DFT results

Rb2InLuS4 in P2/m, using the Rb2InScS4 cell parameters by HSE06 => calculated band gap 2.54 eV
wurtzite zinc sulfide in P63mc, -1.2% strain applied along the [11-20] axis by LDA => volume 18.9 Å³/atom; vs experiment: unstrained ZnS (P63mc): volume 19.81 Å³/atom (diffraction)
calcium cyanamide in P63/mmc by PBEsol+SOC => calculated smallest direct gap 3.446 eV
Ge4Te7Se in P3m1 by PBEsol => calculated band gap 0.00 eV
CaYNi2 in P4/mmm by PBEsol => lowest optical phonon at the zone centre (negative if imaginary) 96.90 cm⁻¹
ZnBiI in Cmcm, +1.6% strain applied along the [001] axis by LDA => energy relative to the unstrained cell 1.033 meV/atom, uniaxial stress, positive in tension 0.617 GPa
BaMgC2O6 in R-3 by r2SCAN+D4 => volume 12.1 Å³/atom; vs experiment: BaMgC2O6 (R32): volume 12.21 Å³/atom (diffraction)
In2B2O4SeS in Cm by LDA => hole mass (harmonic mean over directions) 1.706 m_e